rVV10 run on CrS2 (space group P-3m1) finished: cell volume per atom = 18 Å3/atom
PET-MAD-S 1.6 (machine-learned potential) run on Al3B2N3Sb2 (space group R3m, rhombohedral), P = 4 GPa finished: cell volume per atom = 13 Å3/atom
DFT-PBEsol run on hafnium molybdenum nitride (HfMo2N3) (space group C2/m, monoclinic), (010) biaxial strain, ε = +0.8% finished: cell volume per atom = 10 Å3/atom
MACE-MPA-0 (machine-learned potential) run on zircon-type scandium phosphate (space group I4_1/amd, tetragonal), (001) biaxial strain, ε = +2% finished: cell volume per atom = 11 Å3/atom; vs measured: unstrained ScPO4 (I41/amd): volume 10.50 Å³/atom (diffraction)
GFN1-xTB (tight binding) run on SiGe3 (space group P3m1) finished: cell volume per atom = 24 Å3/atom
PET-OMat-S (machine-learned potential) run on Sn2GeSi (space group Pmm2) finished: cell volume per atom = 29 Å3/atom
DFT-r2SCAN run on indium aluminum phosphide (InAl2P3) (space group P3m1, trigonal) finished: cell volume per atom = 22 Å3/atom
PBEsol+D3 run on ordered Sn0.2Si0.8C (space group I-4m2, tetragonal) finished: cell volume per atom = 11 Å3/atom